First-principles data

According to HSE06@PBE, orthorhombic GaAl2N3 (Immm) ((001)-plane biaxial strain: +2%) has a theoretical smallest direct gap of 3.817 eV. As measured, GaAl2N3 (alloy, P63mc) has a band gap of 4.87 eV (film, optical transmittance and reflectance).
According to HSE06, orthorhombic Sr2OI2 (Cmmm) has a theoretical smallest direct gap of 3.657 eV.
According to GLLB-SC, sphalerite (zinc sulphide) ((110)-plane biaxial strain: -0.75%) has a theoretical smallest direct gap of 3.749 eV. As measured, unstrained ZnS (sphalerite, F-43m) has a band gap of 3.6 eV.
At the HSE06@PBE level, tetragonal Ba2BiTaO6 (I4/m) shows a theoretical smallest direct gap of 3.810 eV. Measurements on Ba2BiTaO6 (R-3) find a band gap of 3.2 eV (film, 40 nm, optical absorption).